NiO [Fm-3m] was studied in r²SCAN+rVV10 (remark: not the ground state), where its B0 equals 223 GPa. As measured, it has a bulk modulus of 199 GPa (halite, static compression). elemental manganese [Fm-3m] was studied in DFT (PBEsol), where its B0 equals 311 GPa. Experimentally, Mn (I-43m) has a bulk modulus of 119 GPa (298 K). Within PET-OMat-S+D3(BJ) (machine-learned potential), trirutile lithium hexafluorotitanate is found to have a B0 of 56 GPa. Within PET-OMat-S (machine-learned potential), Hf4Pt7Ge6 [Im-3m] is found to have a B0 of 159 GPa. KScFe2O4 [P4/mmm] was studied in PET-OMat-S (machine-learned potential), where its B0 equals 72 GPa. rock-salt chromium(III) nitride was studied in CHGNet 0.3.0 (machine-learned potential) (remark: not the ground state), where its B0 equals 163 GPa. Experimentally, it has a bulk modulus of 257 GPa (powder, 300 K, synchrotron X-ray diffraction in a large-volume press). Within MACE-MPA-0 (machine-learned potential), ZnNiBi2 [P-3m1] is found to have a B0 of 62 GPa. Within CHGNet 0.3.0 (machine-learned potential), PtSTe [F-43m] is found to have a B0 of 32 GPa. Ti3Cu [Pm-3n] was studied in PET-OMat-S (machine-learned potential), where its B0 equals 115 GPa. Within vdW-DF2, HgPbTe2 [P4/mmm] is found to have a B0 of 30 GPa. ZrSiC2 [P63mc] was studied in MACE-MPA-0 (machine-learned potential), where its B0 equals 147 GPa. Y2ScAlN4 [P2/m] was studied in DFT (PBEsol), where its B0 equals 189 GPa. Within MACE-MPA-0 (machine-learned potential), ScGe2TaO8 [I-4] is found to have a B0 of 201 GPa. ScCu2GaO4 [P-31m] was studied in MACE-MPA-0 (machine-learned potential), where its B0 equals 132 GPa. gallium bismide [R-3m] was studied in DFT (PBE), where its B0 equals 40 GPa. TaCoTi [P3m1] was studied in EAM (force field), where its B0 equals 143 GPa. fcc elemental magnesium was studied in DFT (PBEsol), where its B0 equals 37 GPa. When Mg (P63/mmc) is measured, the bulk modulus is 35.6 GPa (isothermal). TiNbN2 [Pmm2] (lattice fixed to that of TiWN2) was studied in DFT (r2SCAN), where its B0 equals 351 GPa. Within DFT (PBE), Zn4S3Te [Cm] is found to have a B0 of 59 GPa. Within DFT (r2SCAN), W2MoN3 [P-6m2] is found to have a B0 of 373 GPa. Within PET-OMat-S (machine-learned potential), RuIrCo2 [C2/m] is found to have a B0 of 208 GPa. Within DFT (PBEsol), TaAs [I41md] (on the lattice of MoAs) is found to have a B0 of 259 GPa. Within PET-OMat-S (machine-learned potential), CuZn5Te6 [P3m1] is found to have a B0 of 43 GPa. Within DFT-LDA, rock-salt magnesium telluride (P3121 before optimization) is found to have a B0 of 53 GPa. Within PET-MAD-S 1.6 (machine-learned potential), Ge7SeTe6 [R3] is found to have a B0 of 30 GPa. IrAuGe2 [Pmn21] was studied in PET-OMAD-S (machine-learned potential), where its B0 equals 149 GPa. Within EAM (force field), FeCoNiPt [P4/mmm] is found to have a B0 of 178 GPa. Within MACE-MPA-0 (machine-learned potential), InAl5PAs5 [Cm] is found to have a B0 of 78 GPa. Within SevenNet-l3i5 (machine-learned potential), HfTeO4 [Cmmm] is found to have a B0 of 158 GPa. lead monoselenide [P63/mmc] was studied in vdW-DF-cx, where its B0 equals 51 GPa. In the lab, PbSe (clausthalite, Fm-3m) shows a bulk modulus of 54 GPa. Within DFT (PBEsol), Al4As3Sb [Amm2] is found to have a B0 of 66 GPa. Within MACE-MPA-0 (machine-learned potential), Cs2NaInF6 [Fm-3m] is found to have a B0 of 32 GPa.